DFT results

Li2CoSiO4 (Pmn21); r²SCAN+U; calculated direct gap E_g^dir: 3.87 eV
C15 Co₂Zr (Fd3̄m); DFT-r2SCAN; ΔE_f: -0.21 eV per atom; vs experimental value: formation enthalpy -107 kJ/mol (298 K, direct synthesis calorimetry)
Ca₂Fe₂N₃ (calcium iron nitride) (C2/m), (100) facet; DFT-r2SCAN; work function: 3.45 eV
Ti₃InO (titanium indium oxide) (Cmcm), (130) facet; DFT-r2SCAN (remark: on (130), next to In and Ti); energy of dissociatively adsorbed H₂ with adjacent fragments, using the r²SCAN functional: -1.26 eV
K2MgTe2 (Ibam); DD-r²SCANH with spin-orbit coupling; smallest vertical gap relative to the band gap E_g, both from DD-r2SCANH: 0.00 eV
LiIrSn2 (Fm-3m); DFT-r2SCAN; ΔE_f: -0.27 eV per atom
testibiopalladite (PdSbTe), (100) facet; DFT-r2SCAN; r²SCAN adsorption energy of CO: -0.46 eV
Y₃Pd₂ intermetallic (R3̄), (101̄1) facet; PET-MAD, on structures that it relaxed and DFT didn't (remark: on (10−11), next to Y); dissociative adsorption barrier of gas-phase CH₄ (MLIP, on MLIP-relaxed structures): 0.464 eV; energy barrier for CH₄(ads) dissociation from a machine learning force field (MLFF), with structures optimised by the same model: 0.77 eV; MLIP transition-state energy for CH₄ dissociation on MLIP-relaxed structures: 0.46 eV; machine-learned force field (MLFF) energy of side-by-side CH₄ dissociation products at MLFF-optimized geometries: -1.03 eV
RuO₂ (ruthenium oxide) (Pa3̄); DFT-r2SCAN; B_0: 267 GPa; vs experimental value: bulk modulus 399 GPa (cubic Pa-3)
SrGeB₂O₆ (R3̄); DFT-r2SCAN; modulus of elasticity in shear: 62 GPa; elastic modulus (E): 161 GPa
Sr4Ag3Cd (Pmm2); DFT-r2SCAN; ΔE_f: -0.29 eV per atom
TaGe (P213), compare: mixture; RPBE against the same mixture relaxed again; RPBE formation energy with respect to the mixture of competing phases: -1 meV/atom